Crystal	Space group	Case	Functional	Result	measured
Sb2S3	R-3m	neutral Sb vacancy, under -0.5% of biaxial strain in the (0001) plane, 35-atom cell	PBE+D3(BJ)	computed largest energy gap near the Fermi level 0.515 eV; computed HOMO-LUMO energy gap ΔEHL 0.000 eV	undoped Sb2S3 (orthorhombic stibnite, Pnma): band gap 1.7 eV (single crystal, optical absorption)
3C-aluminum nitride	-	(110) facet, 7.8 Å film	RPBE	VBM depth below vacuum 5.37 eV	AlN (P63mc): ionisation energy 9.5 eV (air-exposed epitaxial film, unchanged after sputter and anneal, synchrotron ARUPS)